Calculated properties

tetragonal Ga2Al2Sn [P4/mbm] / r2SCAN / quadrupole coupling size (Al): 1.97 MHz / highest NQR line (Al): 0.552 MHz / field gradient Vzz (Sn): -6.06 ×10²¹ V/m² / field gradient's asymmetry (Sn): 0.00
Mn3O4 [Pbcm] / r2SCAN+U / volume: 10.2 Å³/atom; vs measured: Mn3O4 (I41/amd): volume 11.21 Å³/atom (diffraction)
Y9In3C2 [P-3m1] / r2SCAN / wavelength (dip in reflectance): 520 nm / reflectance (dip in reflectance): 41 %
monoclinic Ni2PtZn2 [C2/m] / r2SCAN / theoretical band gap: 0.00 eV
cubic Rb2HfTeO6 [Fm-3m] / r2SCAN / field gradient Vzz (Rb): 0.00 ×10²¹ V/m² / field gradient Vzz (Hf): 0.00 ×10²¹ V/m² / field gradient Vzz (Te): 0.00 ×10²¹ V/m² / field gradient Vzz (O): 13.1 ×10²¹ V/m² / field gradient's asymmetry (O): 0.00 / quadrupole coupling size (O): 8.14 MHz
hexagonal HfCuZn [P-62m] / r2SCAN / states at Fermi level with spin-orbit coupling: 0.50 per eV per atom / cohesive energy with spin-orbit coupling: 4.05 eV/atom
rhombohedral Pd4PtSn10 [R-3m] / r2SCAN / shear modulus: 26.5 GPa / Young's modulus: 72.6 GPa / Poisson ratio: 0.37 / density: 8.83 g/cm³ / hydrostatic bulk modulus: 94.0 GPa / universal anisotropy index: 0.01
UH2Te [Pmmn] / HSE06 / theoretical least direct gap: 1.09 eV